DFT results

* orthorhombic CaSnO3, (010) surface: r2SCAN+rVV10 (remark: from the mean of two faces 1.5 eV apart; about 1.4 eV more on a face of like energy) depth of the conduction band minimum below the vacuum level in semilocal DFT 2.69 eV, ionization potential (semilocal DFT) 6.00 eV; vs expt.: CaSnO3 (Pnma): ionisation energy = 8.207 eV (film, 17 nm, in situ UPS)
* Sn2SiS4 [P21/c]: r2SCAN+rVV10 calculated minimum vertical gap between the valence and conduction bands 2.01 eV; vs expt.: band gap = 2.0 eV (monoclinic)
* Ba4Ni3Cr(P2O7)4 [P1]: r2SCAN+U formation energy per atom -2.6 eV atom⁻¹
* Rh5In6 [Immm]: DFT-r2SCAN formation energy per atom -0.5 eV atom⁻¹
* BeSi12N16 [P1]: DFT-r2SCAN atomic volume 10 Å3/atom
* Sr7Mg5Si8O28 [P1]: MS2 formation energy per atom -3.0 eV atom⁻¹
* Fe2Pd5 [C2/c], (010) surface: DFT-r2SCAN surface energy σ 1.6 J/m2
* CuMnO3 [P-1]: r2SCAN+U atomic volume 10 Å3/atom
* Zr10Ru3N6 [I4/mmm], (001) surface: DFT-r2SCAN surface energy σ 1.4 J/m2
* TiSi2-type RuAl2: DFT-r2SCAN calculated band gap 0.2 eV; vs expt.: band gap = 0.3 eV (polycrystal, 95% dense, Arrhenius fit of resistivity above 500 K)
* Ca4MgO5 [R-3m]: DFT-r2SCAN formation energy per atom -3.1 eV atom⁻¹
* Li2ZnSiTe4 [I-4]: DFT-HSE06 calculated minimum vertical gap between the valence and conduction bands 2.64 eV, calculated band gap including spin-orbit coupling 2.12 eV
* YAgBi22Al8O48 [P1]: r2SCANh calculated band gap 1.8 eV
* CaInGe2Te4 [R-3m]: DFT-r2SCAN total magnetic moment per atom 0.0 μ_B/atom
* IrPt3Pb4 [P21/m], (011) surface: DFT-r2SCAN surface energy σ 0.9 J/m2
* K3Sr2Ca2Bi3F20 [Cmm2], (010) surface, another cut: DFT-r2SCAN (remark: may be polar) surface energy σ 1.2 J/m2
* Li2HgGeO4 [Pmn21]: DFT-r2SCAN crystallographic density D_x 6.15 g/cm^3, E_compound − E_competing phases 12 meV/atom, cohesive energy 4.05 eV atom⁻¹
* Ag2HgSiSeS3 [Cm], (001) surface: DFT-r2SCAN (remark: may be polar) surface energy σ 0.9 J/m2
* Sr2Ni2GeP [P21], (011) surface, spin-unpolarized: DFT-r2SCAN surface energy σ 1.0 J/m2
* Cs2S8O25 [P-1]: DFT-HSE06 calculated band gap 6.9 eV
* Li2SiTeO6 [R3]: DFT-HSE06 calculated minimum vertical gap between the valence and conduction bands 5.80 eV
* IrPd12Pt12Cu7 [P4/mmm]: DFT-r2SCAN incompressibility 216 GPa
* NiV3O6 [Ia-3], (100) surface: DFT-r2SCAN surface energy σ 1.4 J/m2
* Cs2SiTe3 [P42/m]: r2SCAN+rVV10 elongation of the crystal's equilibrium form 1, Wulff shape flatness 1.44, weighted surface energy of the Wulff shape 0.18 J/m2, nanoparticle formation energy (size 5 nm) -0.741 eV atom⁻¹, Wulff shape sphericity Ψ 0.92